Crystal & Space group & Case & Theory & Remark & Result & experiment \\
\hline
Au2 Ge1 Sn1 Sr1 & Imm2, orthorhombic & - & GGA-PBEsol & - & volume 22 Å³ per atom & - \\
H5NCl2 & Imm2 & - & PBEsol+D3(BJ) & - & volume 13 Å³ per atom & - \\
Mn3 Nb2 Sn1 & R-3m, rhombohedral & in the unit cell of Nb$_2$Mn$_3$Ge & HSE & - & magnetic moment 2.0 μB per atom & - \\
Co4S3OCl4 & P3m1 & - & rVV10 & - & shear modulus (Hill average) 22.06 GPa; Young's modulus (Hill average) 56.75 GPa; elastic constant C11 154.7 GPa; elastic constant C12 41.39 GPa; elastic constant C13 18.01 GPa & - \\
Ba1 Cu2 Pt3 & P6/mmm, hexagonal & - & MACE-MPA-0 (machine-learned potential) & - & formation energy -0.5 eV per atom & - \\
ordered GaP$_{0.8}$As$_{0.2}$ & I-4m2, tetragonal & in the unit cell of Al$_5$P$_4$As & GGA-PBEsol & - & calculated band gap 1.3 eV & unstrained GaP0.8As0.2 (alloy, F-43m): band gap = 2.2 eV (300 K) \\
Ga3 N2 Sb1 & Cm, monoclinic & - & GGA-PBEsol & doubtful & density of states within about 0.4 eV of the Fermi level 0.179 states/eV per atom & - \\
Ag3 La1 Zn2 & P6/mmm, hexagonal & in the unit cell of LaPt$_3$Zn$_2$ & HSE & - & calculated band gap 0.0 eV & - \\